antimony(V) oxide (Sb₂O₅) (C2/c, no. 15) | r2SCAN+rVV10 | formation energy: -1.49 eV per atom [observed: formation enthalpy = -971.9 kJ/mol (298 K, Barin thermochemical tables)]
Mn2O(CN2) (C2) | DFT (r2SCAN) | formation energy: -0.79 eV per atom